First-principles data

iron germanide (Fe$_3$Ge) in Fm-3m, +3% (110) biaxial strain by HISS (remark: doubtful: the cells may be in different spin or electronic states, so their differences needn't come from the stated change) → volume 13 Å³ per atom [measured: unstrained Fe3Ge (P63/mmc): volume 12.21 Å³/atom (diffraction)]
barium nickel tin germanide (BaNiSn$_2$Ge) in I4mm by PBEsol → resistivity at 300 K 23 μΩ cm
B$_5$P$_3$AsSb in R3m, +5.4% [1-100]/[0001] shear strain by r2SCAN → lowest optical phonon at the zone centre (negative if imaginary) 90.34 cm⁻¹
TiSn$_3$S$_2$Se$_3$ in P3m1 by r²SCAN+rVV10 (remark: without LO-TO splitting) → highest zone-center phonon frequency 345 cm⁻¹
titanium molybdenum antimonide (TiMo$_5$Sb$_2$) in P-4m2, cell parameters taken from TiV$_5$Sb$_2$ by HSE06 → density of states within about 0.2 eV of the Fermi level 0.384 states/eV per atom
HgZn3Se2Te2 in R3m by PBEsol → lowest optical phonon at the zone centre (negative if imaginary) 19.89 cm⁻¹
calcium cobalt germanide (CaCo$_2$Ge$_2$) in I4/mmm by HSE06 → calculated band gap 0.0 eV
ordered PbS$_{0.25}$Se$_{0.75}$ in R-3m by PET-MAD-S 1.6 (machine-learned potential) → formation energy -0.7 eV per atom